DFT-PBEsol gives a substitutional Zn impurity at the Cu site (Zn_{Cu}) in AlCuNb2 (Pmmm) (biaxial ε∥ = +1% on (001) ≡ {100}_tet, 12.5% Zn) a density of states within about 0.4 eV of the Fermi level of 0.635 states/eV per atom.

DFT-PBEsol gives an ultrathin sheet of plumbous oxide an electron affinity of 2.16 eV.

DFT-PBE predicts that As3La4N (Pm-3m) has a calculated band gap of 0.00 eV.

HSE06@PBE predicts that a thin (010)-oriented layer of zirconium(IV) oxide (t ≈ 8 Å, outermost Zr atoms replaced with Hf) has a calculated smallest direct gap of 3.487 eV.

DFT-PBEsol predicts that a substitutional Pd impurity at the Ni site (Pd_{Ni}) in NiPtSi (Imm2) (doped at 1 in 8, biaxially strained by +3% in the (110) plane) has a lattice constant a of 3.770 Å, a lattice constant b of 3.990 Å, a lattice constant c of 5.642 Å, a mean distance from the doped site to its 10 nearest neighbours of 2.654 Å and a change in volume per atom of 1.158 %.

DFT-r2SCAN predicts that an AuCoSe4(010) slab (P21/c) (d_slab = 9.0 Å) has a work function of 5.23 eV.

DFT-PBEsol predicts that a cubic scandium(III) nitride(001) slab (d_slab = 9.0 Å) has a surface energy of 1.35 J/m2.

DFT-PBE gives TiHfCN (P4/mmm) a lattice constant a of 3.182 Å, a lattice constant c of 4.409 Å, a density of 9.385 g/cm³, a mean distance to the nearest neighbour of 2.205 Å and a shortest distance between two atoms of 2.205 Å.

DFT-r2SCAN gives an ultrathin sheet of ordered Ta0.5Nb0.5WS4 (remark: doubtful: it includes the strain energy of another functional's geometry) an energy of mixing from NbWS4 and TaWS4 as such sheets of -0.447 meV/atom.

B3LYP predicts that a neutral Pt vacancy in ZrPtSi (Pnma) (24-atom cell) has a calculated gap between filled and empty levels of 0.000 eV.

DFT (LDA) predicts that ScFeCl6 (R3) has a volume of 22.0 Å³/atom.

DFT-HSE06 gives an ordered Sb2S1.5Te1.5(010) slab (Cm) (d_slab = 8.2 Å) an electron affinity of 3.94 eV.

DFT-PBE predicts that an ultrathin sheet of PSb8Te11 (remark: doubtful) has a largest spin moment on one atom of 0.009 μB.

DFT (LDA) gives the (110) surface of TiNbRuAl2 (I4mm) (6.5 Å film) a calculated band gap of 0.00 eV.

DFT (LDA) gives the (11-20) surface of Cd2SeTe (P3m1) (6.7 Å film) an ionization potential of 5.81 eV.

DFT-PBE gives a substitutional Ru impurity at the Fe site (Ru_{Fe}) in Fe4Sb12Sr (Im-3) (dopant: Ru, 25%) a net spin moment of the cell of 1.923 μB and a largest spin moment on one atom of 0.734 μB.

DFT (LDA) gives Bi2STe2 (R3m) a calculated smallest direct gap of 0.421 eV. Experiment gives Bi2STe2 (R-3m) a band gap of 0.22 eV (polycrystal, from the Seebeck coefficient against temperature).

PBE+D3(BJ) gives an ultrathin sheet of Se4SnV (P2/m) (layer number N = 1) a density of states within about 0.2 eV of the Fermi level of 0.502 states/eV per atom, a spin polarisation near the Fermi level of 62.60 % and a largest spin moment on one atom of 0.960 μB.

DFT-r2SCAN gives an ultrathin sheet of SSeSn (remark: doubtful) an ionization potential of 6.71 eV.

DFT-r2SCAN predicts that a neutral Pd vacancy (V_{Pd}) in iron palladium (P63/mmc) (36-atom host supercell) has a density of states within about 0.4 eV of the Fermi level of 0.854 states/eV per atom, a spin polarisation near the Fermi level of -68.94 %, a net spin moment of the cell of 61.48 μB and a largest spin moment on one atom of 3.163 μB.

DFT (LDA) predicts that the (001) face of karrooite (magnesium dititanate) (d_slab = 14.8 Å) has an electron affinity of 4.13 eV.

DFT-PBE gives a substitutional As impurity at the Si site (As_{Si}) (next to 2 Si, 3 Ti and 4 Zr) in ordered Zr0.5Ti0.5Si (Pmc21) (sublattice concentration 1/16) (remark: doubtful: it includes the strain energy of another functional's geometry) a substitution energy of 0.33 eV.

DFT-PBE gives ordered W0.5Mo0.5Si2 (C2/m) a density of states within about 0.2 eV of the Fermi level of 0.090 states/eV per atom.

DFT-PBE predicts that a β-iron monoboride(001) slab (Pnma) (d_slab = 8.0 Å) has a surface energy of 2.74 J/m2.